compound & space group & case & experimental value & theory & calculated bandgap energy [eV] \\
\hline
AlGa$_{2}$N$_{3}$ & I-4m2 & - & AlGa2N3 (alloy, P63mc): band gap = 4.09 eV (film, photoluminescence peak) & LAK & 3.15 \\
VRu5 & Cmmm & - & - & HSE & 0.00 \\
KSeO2F & P21/m & - & - & GW (G0W0 from r2SCAN) & 7.11 \\
Se$_{5}$Sn$_{4}$ & I4/m & - & - & r²SCAN & 0.00 \\
AgLiPtSn & F-43m & - & - & GGA-PBEsol & 0.00 \\
ZrSiO4 & I41/amd & +2% biaxial strain in the (110) plane & unstrained ZrSiO4 (I41/amd): band gap = 7.1 eV (estimate from synchrotron-excited luminescence spectra) & mBJ & 5.52 \\
Al$_{2}$N$_{4}$ZnZr & Pm & - & - & GGA-PBEsol & 2.42 \\
Cd$_{3}$Mg$_{2}$Se$_{5}$ & R-3m & shear strain of +5.4% between the [1-100] and [11-20] directions & - & HSE & 0.95 \\
BrCsF$_{2}$ & Pnnm & (010)-plane biaxial strain: +1.5%, cell clamped out of plane & - & GW (G0W0 from HSE06) & 8.13 \\
Cd$_{5}$Zn & P-6m2 & - & - & optB86b-vdW & 0.00 \\
Al$_{3}$As$_{2}$InSb$_{2}$ & R3m & - & - & DD-PBE0 & 0.91 \\
Cu$_{3}$Ir & Pmm2 & - & - & HISS & 0.00 \\
MoNi & Pmma & - & - & vdW-DF3-opt1 & 0.00 \\
AlAs$_{5}$Ga$_{2}$In$_{2}$ & I-4m2 & (001)-plane biaxial strain: +1.6%, cell clamped out of plane & - & HSE & 0.86 \\
B$_{4}$PSb$_{3}$ & R3m & - & - & optB86b-vdW & 0.53 \\
AgCd$_{2}$InSe$_{4}$ & I-42m & - & - & r²SCAN & 0.67 \\
MoSe$_{2}$Te$_{6}$W$_{3}$ & P3m1 & uniaxial strain ∥ [1-100]: +2.4%, transverse dimensions constant & - & HSE & 0.46 \\
CdI2-type stannic selenide & - & pressure: 4 GPa & SnSe2 (P-3m1) at ambient pressure: band gap = 1.02 eV & LDA & 0.00 \\
CeIrGa3 & Fmm2 & - & - & r²SCAN & 0.00 \\
In$_{4}$Se$_{7}$Sn & P-3m1 & - & - & HSE & 0.00 \\
La2PtPdP2 & P-6m2 & +2% biaxial strain in the (0001) plane, other dimensions held & - & HSE & 0.00 \\
LiS$_{2}$Y & I4$_{1}$/amd & (001) in-plane biaxial strain of -0.8% & - & HSE & 2.96 \\
KCaI$_{3}$ (potassium calcium triiodide) & R-3 & - & - & HSE & 5.17 \\
Al & R-3m & - & Al (Fm-3m): band gap = 0 eV (a metal, no gap) & WC & 0.00 \\